B3 AlAs, under biaxial strain of +0.75% in the (110) plane | GGA-PBEsol | mean atomic volume: 23 A^3/atom [measured: unstrained AlAs (F-43m): volume 22.67 Å³/atom (diffraction)]
hcp Zn (#194), pressure: 12 GPa | GGA-PBEsol | cell parameter a: 2.526 Å | lattice parameter c: 4.653 Å | density: 8.447 g/cm^3 | average nearest-neighbor distance: 2.526 Å | minimum distance from Zn to its nearest neighbors: 2.526 Å | distance from Zn to its farthest first-shell neighbor: 2.746 Å [measured: Zn (hcp, P63/mmc) at ambient pressure: a = 2.665, c = 4.947 Å (298 K), density 7.14 g/cm³ (293 K)]
W2Nb (P-3m1), on the lattice of W2Mo | GGA-PBEsol | lowest zone-centre optic mode frequency (negative when imaginary): 162.6 1/cm | phonon-limited basal-plane resistivity at 300 K: 3.166 μΩ-cm | e-ph resistivity at 300 K (I ∥ c): 3.259 μΩ-cm | λ_e-ph: 0.202 | electron MFP at 300 K: 24.99 nm
rock-salt CaS (#225), uniaxial strain ∥ [001]: +2.4% | GGA-PBEsol | density: 2.637 g/cm^3 | average nearest-neighbor distance: 2.807 Å | minimum distance from Ca to its nearest neighbors: 2.807 Å | distance from Ca to its farthest first-shell neighbor: 2.883 Å | average Poisson strain: -0.331 % [measured: unstrained CaS (oldhamite, Fm-3m): density 2.602 g/cm³ (at STP)]
antifluorite Li2Te (#225) | DFT-LDA | calculated band-gap energy: 2.3 eV
Ag (Fm-3m) | SCC-DFTB (tight binding) | mean atomic volume: 19 A^3/atom [measured: volume 17.06 Å³/atom (diffraction)]
CsAu (#221) | GGA-PBE | calculated minimum direct band gap: 1.400 eV
TiSiC2 (#160) | GGA-PBE | K_0: 180 GPa
CdCl2-type CdBr2 (R-3m), at 1 GPa | r²SCAN+D3(BJ) | calculated minimum direct band gap: 3.535 eV [measured: CdBr2 (R-3m) at ambient pressure: band gap 4.5 eV]
NiOsAl2 (#123) | WC | density of states within about 0.4 eV of the Fermi energy: 0.287 states/eV per atom
NiAs-type VP (#194) | r2SCAN meta-GGA | phonon-limited basal-plane resistivity at 300 K: 35.85 μΩ-cm | e-ph resistivity at 300 K (I ∥ c): 21.51 μΩ-cm | λ_e-ph: 0.276 | electron MFP at 300 K: 5.442 nm
rock-salt LiCl (#225) | DFT-LDA | mean atomic volume: 15 A^3/atom [measured: volume 17.00 Å³/atom (diffraction)]
CaF2 (Fm-3m) | r²SCAN0 | calculated minimum direct band gap: 10.88 eV [measured: smallest direct gap 11.7 eV (fluorite, single crystal, Γ15-Γ1 interband transition, above exciton peak, reflection spectra)]
YB6 (Pm-3m), +3% biaxial strain in the (001) plane | r2SCAN meta-GGA | mean atomic volume: 10 A^3/atom
Cu2Sb (P4/nmm) | GGA-PBEsol | E_form: 0.0 eV/atom [measured: formation enthalpy -2.74 kcal/mol (298 K)]
TiMo (#11) | PET-OMAD-S (machine-learned potential) | mean atomic volume: 15 A^3/atom